DFT results

PBEsol run on Al3 As2 B1 N1 P1 (Cm) (remark: doubtful: it relaxed to a cell whose proportions differ from the given one's by over 8%) finished: volume per atom = 16.5 Å3/atom
HSE06 run on Ca10 In1 Li1 (P1̄) finished: volume per atom = 39.4 Å3/atom
PET-MAD-S 1.6 (machine-learned potential) run on Ba8 Ge1 P8 Sn3 (P1) finished: volume per atom = 31.5 Å3/atom
r2SCAN run on Au2 Hg1 Y2 Zn2 (C2/m) finished: volume per atom = 20.4 Å3/atom
r2SCAN+D3(BJ) run on InSb3S2Te4 (Pm) finished: volume per atom = 29.9 Å3/atom
HSEsol+SOC run on Ca1 Sb1 (P6₃/mmc) finished: volume per atom = 31.6 Å3/atom
PET-OMAD-S (machine-learned potential) run on B4 La2 Rh5 (Fmmm) finished: volume per atom = 13.9 Å3/atom [lab value: volume 14.17 Å³/atom (diffraction)]
r2SCAN run on Al2 Cu4 In2 S6 Se1 Te1 (P1) finished: volume per atom = 21.1 Å3/atom